## InGaAl3Sb5 in R3m, R3m order with 29% unlike pairs
PET-MAD-S 1.6 (machine-learned potential) results
atomic volume: 30.4 Å^3/atom

## Ta2W3 in R-3m, -4.5% uniaxial strain along [0001]
AM05 results
atomic volume: 15.9 Å^3/atom

## PdNi4Co3 in P2/m
PBEsol results
atomic volume: 11.0 Å^3/atom

## Ge3Bi2Te6 in R3m
rVV10 results
atomic volume: 32.4 Å^3/atom
experiment: volume = 28.37 Å³/atom (diffraction)

## Mg2GeTe4 in I-42m
rVV10 results
atomic volume: 35.4 Å^3/atom

## potassium niobate (KNbO3) in Pm-3m, [001] axis strained uniaxially by -1%
r2SCAN results
atomic volume: 12.7 Å^3/atom
experiment: unstrained KNbO3 (P4mm): volume = 12.98 Å³/atom (diffraction)

## InScY2N4 in Pmmm
PET-OMat-S (machine-learned potential) results
atomic volume: 13.6 Å^3/atom

## W8Nb in I4/mmm, +1.5% equibiaxial strain in (001)
r2SCAN results
atomic volume: 16.5 Å^3/atom

## Pt3Sn2SSe9 in Cm
r2SCAN+D3(BJ) results
atomic volume: 23.0 Å^3/atom

## Re3MoO12 in Pmmm
WC results
atomic volume: 13.4 Å^3/atom

## Pb2Pd2Y in I4/mmm
PET-MAD-S 1.6 (machine-learned potential) results
remark: doubtful: it relaxed to a cell whose proportions differ from the given one's by over 8%
atomic volume: 23.5 Å^3/atom

## Ta2PdO6 in Cmmm
r2SCAN results
atomic volume: 12.0 Å^3/atom

## NiCoPt in P3m1
SevenNet-0 (machine-learned potential) results
atomic volume: 12.8 Å^3/atom

## ZnSiSbP in I212121
PBEsol results
atomic volume: 22.6 Å^3/atom

## BiAs5Se6Te3 in P3m1
rev-vdW-DF2 results
atomic volume: 25.5 Å^3/atom

## BiFeCu in P4/nmm
PET-OMat-S (machine-learned potential) results
atomic volume: 17.8 Å^3/atom